Calculated properties

crystal & symmetry & system & functional & remark & formation energy [eV per atom] & expt. \\
\hline
Au$_4$Ni$_4$YLa$_5$ & P$\bar{1}$ & - & r2SCAN meta-GGA & - & -0.64 & - \\
AuPt & Cmmm & - & r2SCAN+SOC & - & 0.04 & - \\
Al$_2$W$_2$MoTa$_3$ & I4mm & - & optB88-vdW & - & -0.06 & - \\
PtSi2 & Pnnm & - & r2SCAN+SOC & - & -0.41 & - \\
LaAuCuPt & Cmc21 & - & TM & doubtful: it includes the strain energy of another functional's geometry & -0.53 & - \\
Fe2Co2SiGe & Pmn21 & - & GGA-PBEsol & - & -0.31 & - \\
TaNbS4 & I41md & - & GGA-PBEsol & - & -0.97 & - \\
Al4Te3S3 & Cm & - & vdW-DF-cx & doubtful: it includes the strain energy of another functional's geometry & -0.81 & - \\
SnZrS$_4$ & Pmn2$_1$ & - & rev-vdW-DF2 & - & -1.04 & - \\
LiPF6 & Fm-3m & - & GGA-PBEsol & - & -2.79 & LiPF6 (R-3): formation enthalpy -2296 kJ/mol (298.15 K) \\
Hf$_3$S$_5$Se & Cm & - & r2SCAN+D3(BJ) & - & -1.84 & - \\
CoNbSi & P$\bar{6}$2m & - & rSCAN & doubtful: it includes the strain energy of another functional's geometry & -0.57 & - \\
BaSi2 & Pnma & - & mBEEF & doubtful: it includes the strain energy of another functional's geometry & -0.35 & formation enthalpy -140 kJ/mol (powder, Knudsen effusion vapour pressures) \\
ordered In$_{0.8}$Al$_{0.1}$Ga$_{0.1}$P$_{0.6}$Sb$_{0.4}$ & C2 & - & GGA-PBEsol & doubtful: it relaxed to a cell whose proportions differ from the given one's by over 8% & -0.13 & - \\
L12-ordered PtFe$_3$ & - & - & r2SCAN+rVV10 & doubtful: it includes the strain energy of another functional's geometry & -0.15 & - \\
ScMgS$_2$ & R$\bar{3}$m & - & PET-OMat-S (machine-learned potential) & - & -1.58 & - \\
ZnCo$_3$ & P4/mmm & - & HSE06 hybrid DFT & doubtful: it includes the strain energy of another functional's geometry & -0.10 & - \\
ZrHfS$_3$ & C2/m & - & MS-PBEl & doubtful: it includes the strain energy of another functional's geometry & -1.58 & - \\
Al$_2$CaBa$_2$P$_4$ & C2/m & - & r2SCAN meta-GGA & - & -1.17 & - \\
AlIr$_2$NbCa & I$\bar{4}$m2 & - & r2SCAN meta-GGA & - & -0.73 & - \\
Ga$_7$P$_3$As$_4$ & R3m & - & r2SCAN meta-GGA & - & -0.48 & - \\
CuCsS & Cmcm & - & HSE06 hybrid DFT & - & -0.90 & - \\
Nb4B2SnAs & P-6m2 & - & r2SCAN+SOC & doubtful: it includes the strain energy of another functional's geometry & -0.65 & - \\
Ga$_4$NAs$_2$Sb & I$\bar{4}$2m & - & r2SCAN meta-GGA & - & -0.30 & - \\
VZr$_3$Te$_8$ & R$\bar{3}$m & ultrathin sheet, thickness 1 layer & HSE06+D3(BJ) & doubtful: it includes the strain energy of another functional's geometry & -0.69 & - \\
V$_6$PdPtSiGe$_3$ & Pm & - & MS-PBEl & doubtful: it includes the strain energy of another functional's geometry & -0.38 & - \\
SnMgCs$_2$Te$_4$ & I$\bar{4}$2m & - & PBEsol+D3(BJ) & doubtful: it includes the strain energy of another functional's geometry & -0.79 & - \\
Co$_8$Ti$_3$LiSi$_4$ & Pm$\bar{3}$m & - & GGA-PBEsol & - & -0.69 & - \\
Zn$_2$Au$_3$AgPd$_4$ & Amm2 & - & GGA-PBEsol & - & -0.31 & - \\
HfTaV$_{2}$S$_{8}$ & P2/m & - & rev-vdW-DF2 & - & -1.20 & - \\
TaV2Ge6 & C222 & - & HSE06 hybrid DFT & doubtful: it includes the strain energy of another functional's geometry & -0.20 & - \\
IrTiGe & Pnma & - & SevenNet-l3i5 (machine-learned potential) & - & -0.74 & - \\